{"compound": "Ga₃PAsSb", "space_group": "P3m1", "method": "PBEsol", "lattice constant a [Å]": 4.057, "lattice constant c [Å]": 9.965, "density [g/cm³]": 5.105, "mean distance to the nearest neighbour [Å]": 2.434, "shortest distance from Ga to its first shell of neighbours [Å]": 2.363, "longest distance from Ga to its first shell of neighbours [Å]": 2.643}
{"compound": "Mn₂₀HfEr₂C₆", "space_group": "Fm3̄m", "method": "PBE", "lattice constant a [Å]": 10.69}
{"compound": "Ag₂Na₃Cl₅", "space_group": "C2/m", "method": "PBE", "lattice constant a [Å]": 13.13, "lattice constant b [Å]": 4.027, "lattice constant c [Å]": 9.791, "density [g/cm³]": 3.400, "mean distance to the nearest neighbour [Å]": 2.815, "β of the conventional cell [°]": 119.3}
{"compound": "Zn₃SnO₄", "space_group": "P3m1", "method": "PBEsol", "lattice constant a [Å]": 3.278, "lattice constant c [Å]": 11.37, "density [g/cm³]": 5.945, "mean distance to the nearest neighbour [Å]": 2.008, "shortest distance from O to its first shell of neighbours [Å]": 1.964, "longest distance from O to its first shell of neighbours [Å]": 2.252}
{"compound": "VCoSi", "space_group": "Pnma", "system": "-0.5% biaxial strain in the (001) plane", "method": "PBE", "lattice constant a [Å]": 5.927, "lattice constant b [Å]": 3.534, "lattice constant c [Å]": 6.852, "density [g/cm³]": 6.384, "mean distance to the nearest neighbour [Å]": 2.329, "shortest distance from Co to its first shell of neighbours [Å]": 2.241, "lab value": "VCoSi (Pnma): a = 5.954, b = 3.596, c = 6.856 Å (293 K, diffraction, on the paper's own axes)"}
{"compound": "InSbPAs", "space_group": "Pmm2", "method": "PBEsol", "lattice constant a [Å]": 3.981, "lattice constant b [Å]": 5.544, "lattice constant c [Å]": 4.068, "density [g/cm³]": 6.334, "mean distance to the nearest neighbour [Å]": 2.705, "shortest distance from P to its first shell of neighbours [Å]": 2.713}
{"compound": "Li₂NaSb", "space_group": "Fm3̄m", "method": "r2SCAN", "lattice constant a [Å]": 6.818, "density [g/cm³]": 3.324, "mean distance to the nearest neighbour [Å]": 2.952}
{"compound": "Ge₅Si₃", "space_group": "P3m1", "system": "+1% (0001) biaxial strain", "method": "PBE", "lattice constant a [Å]": 4.018, "lattice constant c [Å]": 13.01, "density [g/cm³]": 4.084, "mean distance to the nearest neighbour [Å]": 2.433, "shortest distance from Si to its first shell of neighbours [Å]": 2.417, "longest distance from Si to its first shell of neighbours [Å]": 2.451}
{"compound": "Sn₂GeSi₅", "space_group": "Cm", "method": "PBE", "lattice constant a [Å]": 8.158, "lattice constant b [Å]": 8.214, "lattice constant c [Å]": 5.803, "density [g/cm³]": 3.847, "mean distance to the nearest neighbour [Å]": 2.465, "β of the conventional cell [°]": 90.21}
{"compound": "antifluorite K₂Te", "method": "LDA", "lattice constant a [Å]": 7.897, "density [g/cm³]": 2.775, "mean distance to the nearest neighbour [Å]": 3.420, "shortest distance from K to its first shell of neighbours [Å]": 3.420, "longest distance from K to its first shell of neighbours [Å]": 3.420, "lab value": "a = 8.15 Å (fluorite, X-ray diffraction), density 2.51 g/cm³ (fluorite, X-ray)"}
{"compound": "GeSiO₄", "space_group": "I4̄", "system": "uniaxial strain ε = +2% along [001]", "method": "PBEsol", "lattice constant a [Å]": 4.950, "lattice constant c [Å]": 7.598, "density [g/cm³]": 2.938, "mean distance to the nearest neighbour [Å]": 1.650, "shortest distance from Si to its first shell of neighbours [Å]": 1.631, "longest distance from Si to its first shell of neighbours [Å]": 1.631}
{"compound": "quartz-type BPO4", "space_group": "P3121", "system": "+2% biaxial strain in the (0001) plane", "method": "PBEsol", "lattice constant a [Å]": 4.583, "lattice constant c [Å]": 9.896, "density [g/cm³]": 2.927, "mean distance to the nearest neighbour [Å]": 1.479, "shortest distance from B to its first shell of neighbours [Å]": 1.468, "longest distance from B to its first shell of neighbours [Å]": 1.469, "lab value": "BPO4 (high-pressure trigonal, quartz form, P3121): density 3.069 g/cm³ (X-ray density); unstrained BPO4 (P3121): a = 4.46, c = 9.9 Å (diffraction)"}